Computed values

We ran r2SCAN meta-GGA on a neutral Ba vacancy in BaPt2As2 (space group I4/mmm) (25-atom cell) and found that its density of states within about 0.4 eV of the Fermi energy is 0.373 states/eV per atom.

When NbPt7 (space group C2/m) is calculated with BEEF-vdW, the density of states within about 0.4 eV of the Fermi energy is 0.820 states/eV per atom.

When a lithium substitutional on gallium in CaZn3Ga (space group I4mm) (1 in 5) is calculated with r²SCAN+D3(BJ)-ATM+SOC, the density of states within about 0.4 eV of the Fermi energy is 0.406 states/eV per atom.

We ran DFT (PBEsol) on a tantalum substitutional on scandium in Sc2FeRh5B2 (space group P4/mbm) (1 in 8) and found that its density of states within about 0.4 eV of the Fermi energy is 0.508 states/eV per atom, its spin polarisation in the vicinity of the Fermi level is -25.66 %, its total spin magnetic moment of the cell is 16.5 μB and its maximum atom-resolved spin moment is 3.174 μB.

When a titanium substitutional on scandium (site 1 of 3) in Sc3Zr (space group C2/m) (1 in 24) is calculated with r²SCAN+SOC, the density of states within about 0.4 eV of the Fermi energy is 1.468 states/eV per atom.

We ran r²SCAN+rVV10 on NbRuNiAl (space group I-4m2) and found that its density of states within about 0.4 eV of the Fermi energy is 0.609 states/eV per atom.

We ran HSE06 hybrid DFT on ZnCu3S4 (space group P-43m) and found that its density of states within about 0.4 eV of the Fermi energy is 0.557 states/eV per atom.

When lanthanum vanadite (space group Pnma) is calculated with DFT (PBEsol) (remark: not the ground state), the density of states within about 0.4 eV of the Fermi energy is 0.497 states/eV per atom, the spin polarisation in the vicinity of the Fermi level is 83.77 % and the maximum atom-resolved spin moment is 1.493 μB. Experiment gives it an ordered moment of 1.3 μB (for V, roughly, by neutron scattering).

We ran DFT (PBEsol) on Cu5SnAs (space group P4/mmm) and found that its density of states within about 0.4 eV of the Fermi energy is 0.271 states/eV per atom.

When a substitutional scandium dopant in ferrite (iron) (1 in 32) is calculated with OFR2, the density of states within about 0.4 eV of the Fermi energy is 1.118 states/eV per atom, the spin polarisation in the vicinity of the Fermi level is -2.65 %, the total spin magnetic moment of the cell is 70.59 μB and the maximum atom-resolved spin moment is 2.403 μB.

We ran r2SCAN meta-GGA on P substituting for Si (next to 3 C) in Ge2SiC (space group Pm) (1 in 6) (remark: doubtful: the average over energy may be far from the value at the Fermi level itself, and can even change the other way) and found that its density of states within about 0.4 eV of the Fermi energy is 0.089 states/eV per atom.

When a neutral calcium-on-magnesium antisite (14-fold site) in CaMg8Al4 (space group C2/m) (26-atom cell) is calculated with DFT (PBEsol), the density of states within about 0.4 eV of the Fermi energy is 0.425 states/eV per atom.

We ran DFT (PBEsol) on V2W3N5 (space group Cm) and found that its density of states within about 0.4 eV of the Fermi energy is 0.501 states/eV per atom.

We ran DFT-LDA on Pt2CuAl (space group P4/mmm) and found that its density of states within about 0.4 eV of the Fermi energy is 0.208 states/eV per atom.

We ran r2SCAN meta-GGA on a calcium substitutional on barium in Ba2SrAu (space group P4/mmm) (1 in 16) and found that its density of states within about 0.4 eV of the Fermi energy is 0.984 states/eV per atom.

When a neutral Si vacancy in TaNb4Cu4Si4 (space group I4/m) (26-atom cell) is calculated with DFT (PBEsol), the density of states within about 0.4 eV of the Fermi energy is 0.452 states/eV per atom.

When Zn substituting for Ga (site 2 of 2) in SrPd2Ga (space group C2/m) (1 in 9) is calculated with HSE06 hybrid DFT, the density of states within about 0.4 eV of the Fermi energy is 0.328 states/eV per atom.

When a neutral silver-on-tin antisite in AgSnBi (space group R-3m) (24-atom cell) is calculated with HISS, the density of states within about 0.4 eV of the Fermi energy is 0.193 states/eV per atom.

We ran HSE06 hybrid DFT on Ba3Ta2TiO9 (space group P-3m1) and found that its density of states within about 0.4 eV of the Fermi energy is 0.214 states/eV per atom.

When a neutral Ru interstitial in RuTlTeO6 (space group P312) (27-atom cell) is calculated with DFT (PBEsol), the density of states within about 0.4 eV of the Fermi energy is 0.458 states/eV per atom, the spin polarisation in the vicinity of the Fermi level is -21.92 %, the total spin magnetic moment of the cell is 3.076 μB and the maximum atom-resolved spin moment is 0.594 μB.

When a tantalum substitutional on hafnium in Hf2Zr3Sb3 (space group P6_3/mcm) (1 in 8) is calculated with MS1, the density of states within about 0.4 eV of the Fermi energy is 0.803 states/eV per atom.

We ran optB86b-vdW on Re substituting for Mo in VMoC (space group P3m1) (16.7% Re) and found that its density of states within about 0.4 eV of the Fermi energy is 0.504 states/eV per atom.

When a neutral silver vacancy (6-fold site) in LaAg5 (space group F-43m) (24-atom cell) is calculated with OFR2, the density of states within about 0.4 eV of the Fermi energy is 0.506 states/eV per atom.

When the neutral aluminum self-interstitial in titanium aluminide (space group P3m1) (40-atom cell) is calculated with HSEsol, the density of states within about 0.4 eV of the Fermi energy is 0.592 states/eV per atom.

We ran DFT-LDA on Ge3SeS2 (space group Ima2) and found that its density of states within about 0.4 eV of the Fermi energy is 0.095 states/eV per atom.

When a neutral platinum vacancy (site 1 of 4) in Sc2CrPt9 (space group P4/mmm) (24-atom cell) is calculated with r2SCAN meta-GGA, the density of states within about 0.4 eV of the Fermi energy is 0.747 states/eV per atom, the spin polarisation in the vicinity of the Fermi level is 26.85 %, the total spin magnetic moment of the cell is 4.355 μB and the maximum atom-resolved spin moment is 3.186 μB.

When ordered Ba0.25Ca0.75Al2 (space group P3m1) is calculated with HSE06 hybrid DFT, the density of states within about 0.4 eV of the Fermi energy is 0.410 states/eV per atom.

We ran r2SCAN meta-GGA on neutral interstitial hydrogen in Ir2Rh9Pt (space group P4/mmm) (48-atom cell) (remark: doubtful: the result may have an error that comes from the set-up or the analysis) and found that its density of states within about 0.4 eV of the Fermi energy is 1.243 states/eV per atom.

When a neutral scandium vacancy (next to 3 Ag, 5 Ir and 6 Sc) in Sc4Ir3Ag (space group R-3m) (32-atom cell) is calculated with HSE06 hybrid DFT, the density of states within about 0.4 eV of the Fermi energy is 0.427 states/eV per atom.

We ran GFN1-xTB (tight binding) on a bismuth substitutional on niobium (site 2 of 2) in niobium diselenide (space group P6_3/mmc) (1 in 12) (remark: doubtful: it relaxed to a cell whose proportions differ from the given one's by over 8%) and found that its density of states within about 0.4 eV of the Fermi energy is 1.040 states/eV per atom.

We ran r²SCAN+SOC on a neutral silicon vacancy (site 3 of 6) in Si8C7Ge (space group Pmm2) (64-atom cell) and found that its density of states within about 0.4 eV of the Fermi energy is 0.133 states/eV per atom.

When a boron substitutional on carbon in Mo2AlC (space group R3m) (14.3% B) is calculated with HSE06 hybrid DFT, the density of states within about 0.4 eV of the Fermi energy is 0.376 states/eV per atom.